## kagome metal CsTi3Bi5
revPBE+D3 results
single-crystal elastic constant C33: 34.5 GPa
single-crystal elastic constant C44: 15.9 GPa
single-crystal elastic constant C66: 28.1 GPa

## K2Mg(CO3)2 (space group R-3m)
BLYP results
single-crystal elastic constant C33: 45.2 GPa
single-crystal elastic constant C44: 13.4 GPa
single-crystal elastic constant C66: 45.7 GPa

## Pb7Bi4Se13 (space group C2/m)
r2SCAN0 results
calculated bandgap energy: 1.83 eV
experiment: band gap = 0.29 eV (monoclinic)

## black orthorhombic CsPbI3
LDA results
cell volume per atom: 43.3 Å3/atom
experiment: volume = 44.39 Å³/atom (293 K, diffraction)

## HgF (space group I4/mmm)
revPBE+D3 results
cell parameter a: 3.792 angstrom
c: 10.942 angstrom
experiment: a = 3.67, c = 10.9 Å (D3_1 type)

## WOCl4 (space group I4)
HSEsol results
highest Γ-point phonon frequency including LO-TO splitting: 958 cm^-1

## wurtzite BeO (space group P6_3mc)
PBEsol results
remark: the highest polar mode's
ωTO(Γ): 730 cm^-1
experiment: zone-centre TO phonon = 723 cm⁻¹ (wurtzite (bromellite), E1)

## PbVO2(SeO3)F (space group Pbca), on the r2SCAN structure
B3LYP results
calculated bandgap energy: 4.38 eV
experiment: PbVO2(SeO3)F (orthorhombic): band gap = 2.69 eV

## Zn2In2S5 (space group R3m)
vdW-DF2 results
formation energy from the elements: -0.68 eV/atom

## C15 GdFe2
revPBE+D3 results
formation energy from the elements: -0.13 eV/atom
experiment: formation enthalpy = -34.79 kJ/mol, or -0.1202 eV/atom (298 K, solution calorimetry in molten Al)

## MgCu2-type TmPt2
PBE0 results
remark: 4f moments left out
magnetic moment per atom: 0.06 Bohr magnetons per atom

## Al2W3O12 (space group Pbcn)
PBE+U results
bulk modulus K: 62 GPa

## SnNb2O6 (space group C2/c)
PBE+D3 results
cell parameter a: 17.176 angstrom
unit-cell edge length b: 4.893 angstrom
c: 5.603 angstrom
interaxial angle β: 91.41 deg
experiment: SnNb2O6 (C2/c): a = 17.12 Å (film, 20 nm, X-ray diffraction, on the paper's own axes)

## FeO (space group Fm-3m)
rVV10 results
Fe spin moment: 3.26 μ_B
experiment: ordered moment = 4.03 μB (for Fe, for the composition Fe₀.₉₉O, at 8 K, by neutron diffraction, on a powder)

## portlandite (Ca(OH)2)
rVV10 results
cell parameter a: 3.597 angstrom
c: 4.800 angstrom
experiment: a = 3.592, c = 4.921 Å (trigonal portlandite, powder XRD)

## Na2Ti2Sb2O (space group I4/mmm)
revPBE+D3 results
remark: in its own antiferromagnetic order
magnetic moment per atom: 0.00 Bohr magnetons per atom

## CsCdAuS2 (space group Cmme)
rVV10 results
formation energy from the elements: -0.78 eV/atom

## C15 HoPt2
BLYP results
cell parameter a: 7.802 angstrom
experiment: a = 7.586 Å (diffraction)

## B-type Sm2O3
revPBE results
remark: 4f levels left out
calculated bandgap energy: 3.78 eV
experiment: Sm2O3 (B-form, C2/m): optical gap = 5.04 eV (film, 298 K, UV absorption edge)

## BaDy2CuO5 (space group Pnma)
PBEsol results
cell volume per atom: 13.4 Å3/atom
experiment: volume = 13.73 Å³/atom (diffraction)

## chalcopyrite AgInTe2
AM05 results
calculated bandgap energy: 0.12 eV
experiment: band gap = 0.96 eV

## CdI2-type MnI2
rev-vdW-DF2 results
cell volume per atom: 32.8 Å3/atom

## Mg2Si (space group Fm-3m)
HSEsol results
εs: 20.2
experiment: static permittivity = 18.8

## defect chalcopyrite HgGa2S4
r2SCAN results
crystal cohesive energy: 3.22 eV/atom